Calculated properties

formula, symmetry, case, measured, theory, result
GaAl₂N₃, "Cmc2₁, #36", ε_biax = -0.8% in the (001) plane, -, GGA-PBEsol, lattice constant a 3.112 Å; lattice constant b 16.15 Å; lattice constant c 5.083 Å; density 4.310 g/cm³; mean distance to the nearest neighbour 1.889 Å; shortest distance from Ga to its first shell of neighbours 1.930 Å
Ni5Te8, P-3m1, -0.8% biaxial strain in the (11-20) plane, -, GGA-PBE, lattice constant a 7.812 Å; lattice constant c 5.295 Å; density 7.745 g/cm³; mean distance to the nearest neighbour 2.605 Å; shortest distance from Te to its first shell of neighbours 2.594 Å; longest distance from Te to its first shell of neighbours 2.658 Å
Ba₂ZrTiO₆, "Fm-3m, #225", -, -, GGA-PBEsol, lattice constant a 8.154 Å; density 6.246 g/cm³; mean distance to the nearest neighbour 2.174 Å
AgCu₃O₂, "Cmce, #64", ε_biax = +2% in the (001) plane, -, r²SCAN, lattice constant a 5.899 Å; lattice constant b 6.978 Å; lattice constant c 8.289 Å; density 6.434 g/cm³; mean distance to the nearest neighbour 1.888 Å; shortest distance from O to its first shell of neighbours 1.826 Å
SrAl₂Si₂, "P-3m1, #164", 3 GPa, "SrAl2Si2 (P-3m1) at ambient pressure: a = 4.183, c = 7.41 Å (single crystal, 90 K, single-crystal diffraction)", r²SCAN, lattice constant a 4.135 Å; lattice constant c 7.311 Å; density 3.033 g/cm³; mean distance to the nearest neighbour 2.623 Å; shortest distance from Si to its first shell of neighbours 2.498 Å; longest distance from Si to its first shell of neighbours 2.551 Å
LiLa₄CoO₈, "Cmmm, #65", -, -, PBE+U, lattice constant a 5.326 Å; lattice constant b 12.99 Å; lattice constant c 5.331 Å
ScAlN₂, "P3m1, #156", 16 GPa, -, GGA-PBE, lattice constant a 3.455 Å; lattice constant c 4.268 Å; density 3.762 g/cm³; mean distance to the nearest neighbour 1.995 Å; shortest distance from Sc to its first shell of neighbours 1.995 Å; longest distance from Sc to its first shell of neighbours 2.133 Å
HgZn2STe2, P3m1, -, -, GGA-PBE, lattice constant a 4.310 Å; lattice constant c 10.65 Å; density 5.993 g/cm³; mean distance to the nearest neighbour 2.563 Å